Benchmark for KDy(C2O4)(SO4)·H2O (P21/c)

Volume: expt.: 11.85 Å³/atom (173 K, diffraction); 12.27 Å³/atom (273 K, diffraction) | calculated: r2SCAN+rVV10 11.39 Å³/atom